According to DFT-r2SCAN, Ni$_3$Be$_4$ (P4$_2$/mnm) has a density of 5.44 g/cm³, an energy above competing phases of 337 meV/atom, a cohesive energy of 4.24 eV/atom and a states at Fermi level of 0.37 per eV per atom.

According to DFT-r2SCAN, Rh$_7$Ge (P$\bar{6}$m2) has a formation energy of -0.10 eV/atom.

According to DFT-HSE06, Hg$_9$O$_6$Br$_2$ (P$\bar{1}$) has a theoretical band gap of 1.96 eV.

At the an optimally tuned hybrid (PBE-based, with a spin-orbit correction) level, tetragonal BiOI shows a theoretical excess of the least direct gap over the band gap, by the optimally tuned hybrid of 0.07 eV.

At the DFT-r2SCAN level, MoFe$_3$B$_2$ (Fmm2) shows a volume of 10.0 Å³/atom.

At the r2SCAN+rVV10 level, Cu$_2$MgBr$_4$ (P$\bar{4}$2m) shows a density of 4.41 g/cm³ and a cohesive energy of 3.15 eV/atom.

At the DFT-HSE06 level, Cs2NiSb2 (Cmcm) shows a theoretical band gap of 1.39 eV.

At the DFT-r2SCAN level, Zr$_2$Cu (I4/mcm) (no spin) shows a density of 7.17 g/cm³, a cohesive energy of 5.20 eV/atom and a states at Fermi level of 1.30 per eV per atom.

At the DFT-PBE level, BaCu$_2$O$_2$ (I4$_1$/amd) shows a density of 5.80 g/cm³, an energy above competing phases of -25 meV/atom and a cohesive energy of 4.38 eV/atom.

According to DFT-r2SCAN, LuHfF$_7$ (P2$_1$) has a density of 6.04 g/cm³, an energy above competing phases of 12 meV/atom and a cohesive energy of 6.08 eV/atom.

At the DFT-r2SCAN level, SrCo$_2$H$_6$ (Pmma) shows a formation energy of -0.26 eV/atom.

At the DFT-PBE level, Sc$_2$Co$_{17}$ (R$\bar{3}$m) shows a density of 7.82 g/cm³, an energy above competing phases of 23 meV/atom, a cohesive energy of 5.02 eV/atom and a states at Fermi level of 1.08 per eV per atom.

According to DFT-HSE06, AgMgVF6 (Imma) has a theoretical band gap of 3.36 eV.

According to DFT-PBE, Fe$_6$SiAs$_2$ (P$\bar{6}$2m) has a formation energy of -0.15 eV/atom.

According to DFT-r2SCAN, Rh$_4$Pt$_4$Sb (I4/mmm) has a net magnetic moment of 0.00 μB/atom.

At the DFT-r2SCAN level, SrCoH$_3$ (Pm$\bar{3}$m) shows a density of 4.94 g/cm³, an energy above competing phases of 44 meV/atom and a cohesive energy of 3.17 eV/atom.

According to r2SCAN+rVV10, Ag$_2$TcCl$_6$ (R$\bar{3}$) has a formation energy of -0.91 eV/atom.

According to DD-r2SCANH, Na$_2$H$_2$S$_3$O$_{10}$F$_2$ (P2$_1$2$_1$2) has a theoretical band gap of 11.10 eV.

At the r2SCAN+rVV10 level, RbNaNi$_2$F$_6$ (P4/mmm) shows a formation energy of -2.60 eV/atom.

According to r2SCAN+rVV10, TiNbTe4 (P3m1) has a density of 6.44 g/cm³, an energy above competing phases of 9 meV/atom, a cohesive energy of 4.30 eV/atom and a states at Fermi level of 0.37 per eV per atom.

According to G0W0 with the Wannier-Mott model (from r2SCAN), AgVCl6 (R-3) (remark: with the Wannier-Mott model standing in for that equation) has a theoretical optical gap by G0W0 and the Bethe-Salpeter equation of 0.90 eV.

According to r2SCAN+U, Cs$_4$Ni$_3$F$_{10}$ (Cmce) has a volume of 17.9 Å³/atom. When it is measured, the volume is 18.05 Å³/atom (293 K, diffraction).

According to DFT-HSE06, Cd3AsI3 (P3m1) has a theoretical band gap of 0.36 eV.

At the DFT-PBE level, Sr3TeO6 (R-3) shows a density of 5.22 g/cm³, an energy above competing phases of 13 meV/atom and a cohesive energy of 4.89 eV/atom.

At the DFT-r2SCAN level, Cs$_2$AgScI$_6$ (Fm$\bar{3}$m) shows a volume of 41.7 Å³/atom.

According to DFT-PBE, TiMo2N3 (P63/mmc) has a volume of 10.0 Å³/atom.

At the DFT-PBE level, Ta$_3$Ni$_2$RuSi$_3$ (Amm2) shows a volume of 14.1 Å³/atom.

At the r2SCAN+U level, MnRhO$_3$ (C2) shows a density of 6.53 g/cm³.

At the DFT-r2SCAN level, Y$_2$Si$_2$O$_7$ (P4$_1$2$_1$2) shows a net magnetic moment of 0.00 μB/atom.

At the DFT-PBEsol level, NaNbO2 (P63/mmc) shows a formation energy of -2.32 eV/atom.

At the DFT-HSE06 level, Mg$_2$ScO$_2$(BO$_3$) (Pm) shows a theoretical least direct gap of 4.43 eV.

At the DFT-r2SCAN level, LuCu$_5$S$_4$ (C2/m) shows a density of 6.22 g/cm³ and a cohesive energy of 4.28 eV/atom. Experiment gives LuCu5S4 (hexagonal Cu5RTe4 type) a density of 5.6 g/cm³ (X-ray density).